Calculated properties

crystal; symmetry; system; theory; remark; result; experiment
Mg3ZrRh4; P4/mmm; -; GGA-PBEsol; -; "density of states within about 0.2 eV of the Fermi energy 0.374 states/eV per atom; GH 71.49 GPa; VRH-averaged elastic modulus E 183.9 GPa; c11 245.4 GPa; c12 86.45 GPa; c13 101.8 GPa"; -
ordered Cd0.5Hg0.5S0.5Te0.5; Cm; -; r²SCAN; -; "distance from sulfur to the closest atom in its first coordination shell 2.530 Å; largest S–ligand distance in the first coordination shell 2.635 Å"; -
PtCu2Al; I-4m2; in the PtNi2Al lattice; AM05; -; "density of states within about 0.2 eV of the Fermi energy 0.338 states/eV per atom; average Fermi velocity 7.959 10⁵ m/s"; -
CaLaIrZn; Amm2; -; r²SCAN; -; calculated bandgap energy 0.00 eV; -
ZrV3P2; I4mm; -; r²SCAN; -; "calculated density 5.967 g/cm3; average distance from each atom to its closest neighbor 2.508 Å; a 3.569 Å; lattice constant c 13.37 Å; mean distance d_avg of the 5 nearest atoms from the Zr site 2.595 Å"; -
GaAl2N3; P4/nmm; +2.4% biaxial strain in the (110) plane; HSE; -; calculated direct band gap 3.607 eV; GaAl2N3 (alloy, P63mc): band gap = 4.87 eV (film, optical transmittance and reflectance)
ordered In0.75Ga0.25P0.75Sb0.25; Pm; -; GGA-PBEsol; without LO-TO splitting; highest phonon wavenumber at q = 0 (without LO–TO splitting) 321 1/cm; -
VPt3Zn2; P4/mmm; -; HSEsol; -; "density of states within about 0.2 eV of the Fermi energy 0.367 states/eV per atom; GH 97.72 GPa; VRH-averaged elastic modulus E 256.6 GPa; c11 425.5 GPa; c12 112.7 GPa; c13 170.0 GPa"; -
AgCuHgSnS4; I-4; -; r²SCAN; -; lowest ω_opt(Γ) (< 0 if imaginary) 32.26 1/cm; -
rhombohedral potassium niobate; -; strained +4.5% in shear between [11-20] and [1-100]; r²SCAN; -; static k value 52.9; unstrained KNbO3 (Amm2): static permittivity = 700 (293 K, approximate value)
FeCo3Pt2; P2/m; -; r²SCAN; -; magnetization M 1.61 μ_B/atom; -
Na2TlTaSe4; I-42m; -; DFT-LDA; -; electron band mass 0.90 m₀; -